Calculated properties

| compound | space group | system | method | remark | result | expt. |
|---|---|---|---|---|---|---|
| HfAgNiAl | P63mc | - | SOGGA | - | average DOS within approximately ±0.2 eV of the Fermi level 0.574 states/eV per atom | - |
| TaFePtPd | I-4m2, tetragonal | ε_biax = +1% in the (001) plane | HSEsol | - | average DOS within approximately ±0.2 eV of the Fermi level 0.391 states/eV per atom; spin polarization near EF -21.56 %; max. atomic spin moment ms 2.887 μB; strain energy per atom 2.933 meV per atom; ⟨σ∥⟩ (tension positive) 2.948 GPa | - |
| TaCdAg | P4/nmm | - | r2SCAN-L | - | V/N 19 Å^3/atom | - |
| LiO | P-62m, hexagonal | +3% [1-100] uniaxial strain | DFT (LDA) | - | strain energy per atom 3.341 meV per atom; uniaxial tensile stress (negative in compression) 4.722 GPa | - |
| BaCu2As2 | P4/nmm, tetragonal | keeping the BaCu2Sb2 lattice | OFR2 | - | average DOS within approximately ±0.2 eV of the Fermi level 0.430 states/eV per atom | - |
| NbAuLi | Cmme | at 9 GPa | SG4 | - | average DOS within approximately ±0.2 eV of the Fermi level 0.506 states/eV per atom | - |
| Sr4Ti3O10 | I4/mmm, tetragonal | ε_biax = +1.6% in the (110) plane | DFT (r2SCAN) | - | εzz (z normal to the (110) plane) -0.937 % | - |
| LiCuGa2SeS3 | P1 | - | HSEsol | - | longitudinal acoustic velocity (polycrystalline average) 5.048 km s⁻¹; aggregate shear-wave velocity VS 2.699 km s⁻¹; Debye temperature (elastic) 333.3 K | - |
| VO | P-62m | - | MS2 | - | V/N 10 Å^3/atom | VO (Fm-3m): volume 8.57 Å³/atom (diffraction) |
| MgB2O4 | C2/c | - | r2SCAN+rVV10 | - | hole eff. mass (directional harmonic avg.) 3.388 mₑ | - |
| CuAl7 | P-1, triclinic | keeping the AgAl7 lattice | hybrid DFT (HSE06) | - | average DOS within approximately ±0.2 eV of the Fermi level 0.353 states/eV per atom | - |
| Ba2In2O5 | Ima2 | -1.2% uniaxial strain along [100] | PET-MAD-S 1.6 (machine-learned potential) | - | strain energy per atom 0.653 meV per atom; uniaxial tensile stress (negative in compression) -1.060 GPa | - |
| CuIn2PSe2 | I-4m2, tetragonal | - | DFT (r2SCAN) | - | lowest zone-centre optic mode frequency (negative when imaginary) 51.09 1/cm | - |
| Sc2AsTe | P6_3/mmc, hexagonal | - | TM | - | average DOS within approximately ±0.2 eV of the Fermi level 0.511 states/eV per atom | - |
| AuAg | C2/m, monoclinic | - | PET-MAD-S 1.6 (machine-learned potential) | - | V/N 18 Å^3/atom | - |
| Al4NPAs2 | Amm2 | - | OFR2 | doubtful: it includes the strain energy of another functional's geometry | E_f -0.6 eV atom⁻¹ | - |
| Ca4SSe3 | Pmmm, orthorhombic | - | DFT (PBEsol) | - | V/N 25 Å^3/atom | - |
| Cs2KAlH6 | Fm-3m, cubic | - | DFT (PBEsol) | - | elastic stiffness c44 16.81 GPa; isotropic Poisson ratio (VRH) 0.206; longitudinal acoustic velocity (polycrystalline average) 3.743 km s⁻¹; aggregate shear-wave velocity VS 2.278 km s⁻¹; Debye temperature (elastic) 293.5 K | - |
| MgGaInSe2Te2 | C2, monoclinic | - | r2SCAN+rVV10 | - | V/N 30 Å^3/atom | - |
| SnSi2 | C2/m | - | PET-OMAD-S (machine-learned potential) | - | K0 66 GPa | - |
| Li2YLuSeS3 | Pm, monoclinic | - | PET-OMat-S+D3(BJ) (machine-learned potential) | - | E_f -1.9 eV atom⁻¹ | - |
| trigonal Se | - | ε_biax = -2.25% in the (10-10) plane | vdW-DF2 | - | lowest zone-centre optic mode frequency (negative when imaginary) 95.65 1/cm | - |
| Zr3Mg2 | R-3m, rhombohedral | keeping the Ti3Mg2 lattice | TM | - | average DOS within approximately ±0.2 eV of the Fermi level 1.084 states/eV per atom | - |
| NaZnBi | P6_3mc, hexagonal | - | DFT (PBEsol) | - | average DOS within approximately ±0.2 eV of the Fermi level 0.047 states/eV per atom; modulus of rigidity (Hill average) 23.47 GPa; modulus of elasticity (Hill average) 58.59 GPa; elastic stiffness c11 73.15 GPa; elastic stiffness c12 30.13 GPa; elastic stiffness c13 22.02 GPa | - |
| Ta3Mo | Cmcm, orthorhombic | - | DFT (r2SCAN) | - | V/N 17 Å^3/atom | - |
| CaCdAl8O14 | C2, monoclinic | +0.75% [010] uniaxial strain | DFT (r2SCAN) | without LO-TO splitting | highest phonon wavenumber at q = 0 (without LO–TO splitting) 927 1/cm | - |
| MgCdZnSe3 | P1 | - | MACE-MPA-0 (machine-learned potential) | - | modulus of rigidity (Hill average) 17.87 GPa; modulus of elasticity (Hill average) 47.49 GPa; highest zone-center phonon frequency of the computed cell 264.9 1/cm; excess enthalpy over a mechanical mixture of Cc Mg2ZnSe3 and Cc Cd2ZnSe3 2.413 meV per atom; isotropic Poisson ratio (VRH) 0.329; longitudinal acoustic velocity (polycrystalline average) 3.936 km s⁻¹ | - |
| ZrPt6Si4 | P-6m2, hexagonal | - | hybrid DFT (HSE06) | - | V/N 15 Å^3/atom | - |
| Cs3RbSe2 | P-4m2 | on the lattice of Cs3RbTe2 | DFT (LDA) | - | calculated min. direct gap 1.263 eV | - |
| Hf5Ni | P4/mmm, tetragonal | - | MACE-MPA-0 (machine-learned potential) | without LO-TO splitting | highest phonon wavenumber at q = 0 (without LO–TO splitting) 129 1/cm | - |
| Li2SnGeSe3S | Cm, monoclinic | - | DFT (r2SCAN) | - | smallest first-neighbour distance of germanium 2.249 angstrom; maximum first-shell bond length around germanium 2.377 angstrom | - |
| Pb2STe | R-3m, rhombohedral | - | DFT (PBEsol) | - | lowest zone-centre optic mode frequency (negative when imaginary) 32.44 1/cm | - |